Crystal	Space group	Case	Method	Result	experiment
monoclinic Ag3In3SbSn	Pm, #6	-	PBE	formation energy 0.03 eV/atom	-
trigonal C4Si3Ti	P3m1, #156	-	LDA	lattice constant a 3.120 Å; lattice constant c 10.25 Å; density 3.462 g/cm³; mean distance to the nearest neighbour 1.892 Å	-
half-Heusler ScAuSn	F-43m	-	PET-MAD-S 1.6 (machine-learned potential)	volume 22.5 Å³/atom	volume 22.04 Å³/atom (diffraction)
monoclinic AgW3	P2/m, #10	+3% biaxial strain parallel to (010)	AM05	density of states within about 0.2 eV of the Fermi level 0.679 states/eV per atom; energy relative to the unstrained cell 36.07 meV/atom; mean in-plane stress, positive in tension 11.40 GPa	-
orthorhombic BFe	Pnma, #62	-4.5% axial strain in the [100] direction	MS2	calculated band gap 0.00 eV	unstrained BFe (Pnma): band gap 0 eV (a metal, no gap)
tetragonal rutile O2Sn	-	+1.5% strain along the [100] axis, no transverse cell relaxation	PBE	lowest optical phonon at the zone centre (negative if imaginary) 112.3 cm⁻¹	-
rhombohedral Li2NbO6Ta	R-3, #148	-	MACE-MPA-0 (machine-learned potential)	volume 11.0 Å³/atom	-
Ga3AlP2As2	Cm	+0.75% uniaxial strain along [001]	PBE	calculated smallest direct gap 0.966 eV	-